Al1 As1 B1 N1 [R3m, No. 160] by MS2 -> V/N 12.3 A^3/atom
chalcopyrite AgGaS2, uniaxially strained by +1.2% along [110] by MACE-MPA-0 (machine-learned potential) -> V/N 22.3 A^3/atom; vs expt.: unstrained AgGaS2 (I-42d): volume 21.15 Å³/atom (diffraction)
Be2SnGeSb2As2 [C2] by r2SCAN -> V/N 23.9 A^3/atom
P2 Rh1 Ru1 Sr1 [I-4m2, No. 119] by r2SCAN -> V/N 18.6 A^3/atom
ordered TiSi0.5Ge1.5 [Amm2, No. 38] by PBEsol -> V/N 15.3 A^3/atom
α-PbO2 by HSE06 -> V/N 13.5 A^3/atom; vs expt.: volume 13.49 Å³/atom (diffraction)
CoNi5Al2 [I4/mmm] by PET-OMat-S (machine-learned potential) -> V/N 11.3 A^3/atom
Na2N2Cl [C2/m] by HSE12s -> V/N 17.1 A^3/atom
wurtzite InP [P63mc, No. 186], uniaxially strained by -2.4% along [11-20] by LDA -> V/N 24.3 A^3/atom; vs expt.: unstrained InP (F-43m): volume 25.03 Å³/atom (diffraction)
Al1 Ba2 O6 Ta1 [Fm-3m, No. 225] by r2SCAN -> V/N 12.7 A^3/atom
Cu1 V1 [P21/m, No. 11] by optPBE-vdW -> V/N 12.7 A^3/atom
NbGe2 [P6222] by LDA -> V/N 15.5 A^3/atom